VAu<sub>3</sub>SSe<sub>3</sub> (space group R3m) by DFT (LDA) → volume 25.3 Å³/atom
PdRb<sub>2</sub>F<sub>5</sub> (space group P4/mmm), +2.4% biaxial strain in the (100) plane by DFT-HSE06 → volume 20.9 Å³/atom
AgSr<sub>2</sub>O<sub>2</sub>Br (space group R-3m) by DFT-PBEsol → volume 22.5 Å³/atom
Ga<sub>2</sub>In<sub>2</sub>N<sub>3</sub>Sb (space group R3m), at 8 GPa by SOGGA11 → volume 16.1 Å³/atom
In<sub>3</sub>Co<sub>2</sub>Mn (space group Cmmm) by DFT-HSE06 (remark: doubtful: the cell isn't fully relaxed) → volume 19.5 Å³/atom
alpha-WO<sub>3</sub> (space group P4/ncc) by DFT-HSE06 → volume 13.7 Å³/atom; vs experimental value: volume 13.74 Å³/atom (diffraction)
MoTi<sub>3</sub>C<sub>2</sub>N<sub>2</sub> (space group P4mm) by DFT-PBEsol → volume 9.7 Å³/atom
C3ClN (space group P21/m) by r2SCAN+rVV10+SOC → volume 16.9 Å³/atom
2H-SnS<sub>2</sub> (space group P-3m1), at 3 GPa by DFT (LDA) → volume 20.2 Å³/atom
MgGeAs<sub>2</sub> (space group Pna2<sub>1</sub>) by DFT-r2SCAN → volume 24.7 Å³/atom
N (space group P-1), at 2 GPa by r2SCAN+D3(BJ) (remark: doubtful) → volume 15.9 Å³/atom
SnAgBa (space group P-6m2) by DFT-PBEsol → volume 29.7 Å³/atom